Simulation summary

crystal  symmetry  system  experiment  theory  remark  atomic volume [Å³/atom]
TiPdNi2Ge2  P4mm  -  -  PET-OMat-S (machine-learned potential)  -  14.1
TiCoPtAl  I-4m2  -  -  EAM (force field)  doubtful: it relaxed to a cell whose proportions differ from the given one's by over 8%  14.7
SiO2  I41/amd  -0.5% [100] uniaxial strain  unstrained SiO2 (P3121): volume 12.56 Å³/atom (diffraction)  BKS (force field)  -  20.5
TiNbNiAl5  P2  -  -  PET-OMat-S (machine-learned potential)  -  15.3